| Crystal | Symmetry | Case | Method | Atomic volume [A^3/atom] | observed |
|---|---|---|---|---|---|
| CaH2 | Fm-3m | ε_biax = -0.5% in the (001) plane | HSE06 | 13.2 | unstrained CaH2 (Pnma): volume = 12.23 Å³/atom (293 K, diffraction) |